First-principles data

Formula, Space group, Case, Method, Volume [Å³ per atom], measured
C2MoV2, #166, -, PET-MAD-S 1.6 (machine-learned potential), 10.6, -
IrSiTa, #216, -3% uniaxial strain along [111], PBEsol, 16.9, unstrained IrSiTa (Pnma): volume 14.64 Å³/atom (diffraction)
Br3I, #2, at 3 GPa, SCAN+rVV10, 29.6, -
Bi4GeTe7, #164, -, GFN1-xTB (tight binding), 28.9, -
Mg4NiRh, #65, -, LDA, 16.2, -
C3NbTa3W2, #156, -, optB86b-vdW, 13.4, -
BeMg2Te6Zn3, #156, -, r2SCAN+SOC, 29.3, -
Cd3HgTe4, #215, -, PET-OMat-S (machine-learned potential), 36.5, -